rhombohedral CaGdCoNi3(10-17) (R3m) by DFT-r2SCAN -> surface energy σ 1.4 J m-2
tetragonal TlAlGeSiO6 (I41/a) by DFT-HSE06 -> theoretical smallest direct gap 5.87 eV
orthorhombic NdCrB4 (Pbam) by DFT-r2SCAN -> incompressibility 192 GPa
monoclinic Zr3TiO8 (P21/c) by r2SCAN+rVV10 -> mean atomic volume 11 Å³/atom
orthorhombic ruthenium ditelluride, temperature: 600, bands: hse06, carriers: electrons, doping: 19 by perturbation theory (r2SCAN) -> ε∞ (AMSET input) 17.7
tetragonal La2ZnO2 (I4/mmm) by r2SCAN with the coupling to phonons -> γ (r2SCAN, with SOC correction if any) 9.76 mJ/(mol K²)
trigonal carborundum (P-3m1) by DFT-r2SCAN -> incompressibility 219 GPa [observed: SiC (phase not stated): bulk modulus = 226.5 GPa (ceramic, hot-pressed with AlN sintering aid, ultrasonic)]
monoclinic IrAl4 (C2/m) by DFT-r2SCAN -> net spin moment 0.0 Bohr magnetons per atom
tetragonal ScZr4Ru3 (P4/mmm) by DFT-PBEsol -> lowest zone-centre optical mode frequency 59 cm⁻¹, maximum zone-center phonon frequency without the nonanalytic correction 252 cm⁻¹, frequency ω for in-phase motion of scandium and its periodic copies 169 cm⁻¹
orthorhombic Hg2GeTe4 (Pmn21) by r2SCAN+rVV10 -> ΔEf -0.1 eV/atom
trigonal Mg13ZnSe14 (P3m1), gap: G0W0, wavelength: 589, thickness: 500 by r2SCAN with independent particles and G0W0's gap, at long wavelengths -> n(0) (IPA) 2.34, static birefringence Δn (IPA) 0.044
tetragonal Ti9Ge4Si3 (I-42m) by DFT-PBEsol -> mean atomic volume 15 Å³/atom
orthorhombic Zn5Te4S (Imm2) by Boltzmann equation in r2SCAN+rVV10 -> Wigner coherence term as a fraction of the total lattice thermal conductivity at 300 K (r2SCAN, Boltzmann transport) 1.27 %, highest-to-lowest directional ratio of lattice thermal conductivity κl at 300 K obtained by solving the BTE with r2SCAN force constants 1.28, smallest eigenvalue of the κL tensor at 300 K (r2SCAN-BTE) 7.91 W/mK, mean fractional phonon linewidth at T = 300 K from r²SCAN Boltzmann transport calculations 1.27 %, isotropic average of the lattice thermal conductivity tensor at 300 K (Boltzmann transport, r2SCAN meta-GGA) 9.02 W/mK
CuAu-ordered GaAlN2, temperature: 300, grain: 20 by Boltzmann equation in the hybrid HSE06 -> average lattice thermal conductivity at 300 K from the Boltzmann transport equation (HSE06) 148.82 W/mK, lattice thermal conductivity along the least conductive direction at 300 K (BTE, HSE06) 122.88 W/mK, κph anisotropy ratio (max/min, 300 K, HSE06-BTE) 1.32, mean relative phonon linewidth at 300 K (BTE, HSE06) 0.33 %, relative coherence contribution to the lattice thermal conductivity at 300 K (BTE, HSE06) 0.04 %, orientation-averaged phonon thermal conductivity at 300 K for a crystallite size of 20 nm, calculated with the HSE06 hybrid functional 18.4 W/mK
rhombohedral LiSr4CeCd4As7 (R3m) by DFT-r2SCAN -> ΔEf -1.0 eV/atom
AlB2-type vanadium diboride (P6/mmm) by r2SCAN+rVV10 -> crystal density 5.20 g/cm³, signed distance to the hull of all other phases (positive above) -62 meV per atom, cohesive energy 6.63 eV/atom, density of states at the Fermi energy 0.39 per eV per atom [observed: density = 5.1 g/cm³ (hexagonal, theoretical density), cohesive energy = 438.2 kcal/mol, or 6.334 eV per atom (derived from formation enthalpy at 298 K)]
Zn4NiO5 (P1) by r2SCAN+U -> theoretical energy gap 0.8 eV
Y3N2 (R-3m) by r2SCAN+rVV10, for the best-conducting or the mean polarisation (remark: above a zero of ε1 at 0.54 eV that is too damped to count) -> Epl of the lowest plasmon mode (best-conducting or average polarization) 13.14 eV
hexagonal aluminium nitride (P63mc), start: HSE06 by G₀W₀@HSE06 -> smallest direct quasiparticle gap from G0W0 on top of HSE06 4.01 eV, minimum direct gap minus fundamental gap (G0W0 on HSE06) 0.18 eV [observed: AlN (F-43m): smallest direct gap = 5.93 eV (film, spectroscopic ellipsometry)]
rhombohedral Cu37In3Ga6Si6 (R3m) by DFT-r2SCAN -> mean atomic volume 13 Å³/atom
monoclinic CrRh3O6 (Pc) by DFT-r2SCAN (remark: without scattering by spins) -> lattice thermal conductivity along the a axis at 300 K from the Boltzmann transport equation with r2SCAN 46.16 W/mK, BTE-calculated b-direction phonon thermal conductivity κph at 300 K in r2SCAN 53.09 W/mK, c-axis lattice thermal conductivity at 300 K from the Boltzmann transport equation with r2SCAN 56.05 W/mK, direction-averaged phonon thermal conductivity of the isotopically pure crystal at 300 K from the Boltzmann transport equation with r2SCAN 51.81 W/mK, r2SCAN-BTE phonon thermal conductivity at 300 K, maximised over all directions 56.10 W/mK
GaIrSe3 (R3m) by r2SCAN+D4 -> mean atomic volume 22 Å³/atom
orthorhombic Mo3CH2 (Immm) by DFT-r2SCAN -> net spin moment 0.0 Bohr magnetons per atom
tetragonal NiAg5Al2 (P4/mmm) by DFT-r2SCAN -> minimum over directions of the r2SCAN phonon-limited resistivity ρ at 300 K 5.94 micro-ohm cm, resistivity anisotropy ρ_max/ρ_min (r2SCAN) 1.14, ρph(77 K) from Ziman's formula with r2SCAN 1.11 micro-ohm cm, r2SCAN phonon-limited TCR at 300 K 0.357 % per K, electron transport lifetime τtr at 300 K (Drude model, r2SCAN) 16.3 fs, r2SCAN plasma frequency 6.96 eV